First-principles data

With PBE, we obtain for Ba2SnTiO6 (No. 25) a formation energy from the elements of -2.67 eV/atom.
With GFN1-xTB (tight binding), we obtain for Ga2AlP2As (No. 156) an elastic stiffness constant C44 of 31.58 GPa, a ν_VRH of 0.269, a Vickers hardness HV from an empirical formula of 5.377 GPa, an isotropic aggregate VP of 5.493 km/s, an isotropic aggregate VS of 3.087 km/s and a Debye temperature ΘD from the average sound velocity of 362.4 K.
With PET-OMat-S+D3(BJ) (machine-learned potential), we obtain for BiBr3 (No. 182) (-4.5% equibiaxial strain in (0001), other strain components zero) a strain energy Es of 29.91 meV atom⁻¹ and a mean in-plane normal stress in the tension-positive convention of -3.756 GPa.
Calculations on HfZr3C4 (Pm-3m) (-1.2% biaxial strain in the (110) plane) with PBEsol yield a mass density of 8.389 g/cc, an average nearest-neighbor distance of 2.299 angstrom, a shortest C–neighbor distance in the first coordination shell of 2.299 angstrom, a longest C–X distance (X = first-shell neighbor) of 2.321 angstrom and an out-of-plane strain ε⊥ for the (110) orientation of 0.656 %.
Calculations on α-PbO2-type TiO2 ((010)-plane biaxial strain: -1.5%) with PBE (remark: doubtful) yield a CBM effective mass of 2.09 m₀. When unstrained TiO2 (anatase, I41/amd) is measured, the electron mass is 1 m_e (approximate).
With PBE+D3(BJ), we obtain for a two-dimensional crystal of SnSSe (+4.8% in-plane biaxial strain) (remark: doubtful) a CBM depth below vacuum of 5.25 eV.
With rev-vdW-DF2, we obtain for WV3SeTe7 (No. 6) a formation energy from the elements of -0.28 eV/atom.
Calculations on a two-dimensional crystal of NbWTe4 with PBE yield a work function of 4.91 eV.
With PBEsol, we obtain for Pb7S5Te2 (No. 12) (-0.75% [010] uniaxial strain) a computed Eg (direct) of 0.231 eV.
Calculations on Ta3VO10 (No. 38) with WC yield a cell volume per atom of 16.2 Å³ per atom.
Calculations on trigonal Te (P3121) (-1% biaxial strain in the (0001) plane) with PBEsol yield a cell volume per atom of 31.3 Å³ per atom. In the lab, unstrained Te (P3121) shows a volume of 34.00 Å³/atom (diffraction).
Calculations on Li (Im-3m) with r2SCAN+D3(BJ) yield an elastic stiffness constant C44 of 10.80 GPa and a ν_VRH of 0.359. Experiment gives it a C44 of 9.6 GPa (single crystal) and a Poisson's ratio of 0.359 (bcc).